According to Stillinger-Weber (force field), a ZnTe(110) slab (film thickness 6.4 Å) has a surface energy σ of 0.72 J/m^2. When it is measured, the surface energy is 0.56 J/m² ((110) face, fracture energy, fracture experiments). At the MACE-MPA-0 (machine-learned potential) level, a FeTaN$_{2}$(11-20) slab [P-6m2, hexagonal] (film thickness 5.9 Å) shows a surface energy σ of 0.78 J/m^2. According to DFT-PBEsol, PbSnSeTe [R3m] has a lattice parameter a of 4.381 angstrom and a unit-cell edge length c of 21.44 angstrom. At the DFT-r2SCAN level, BN [P-6m2] shows a calculated smallest direct gap of 5.040 eV. As measured, BN (hexagonal (h-BN), P63/mmc) has a smallest direct gap of 6.4 eV (film, 300 K, photocurrent spectroscopy). According to rSCAN, a sheet of Mg$_{4}$I$_{5}$Br$_{3}$ [Cm, monoclinic] (1 ML) has a calculated band gap of 4.31 eV. According to TPSS, a SnSiO$_{4}$(010) slab [Cmmm, orthorhombic] (film thickness 16.1 Å) has an ionization potential (IP) of 7.13 eV. At the SevenNet-l3i5 (machine-learned potential) level, a TaNiAl$_{2}$(100) slab [I-4m2, tetragonal] (film thickness 3.7 Å) shows a surface energy σ of 1.81 J/m^2. According to DFT-PBE, the (010) surface of Fe5Co [Cmmm] (8.0 Å film) has an average nearest-neighbour interatomic distance of 2.435 angstrom, a slab thickness between the outermost nuclei of 6.096 angstrom and a shortest interatomic distance of 2.373 angstrom.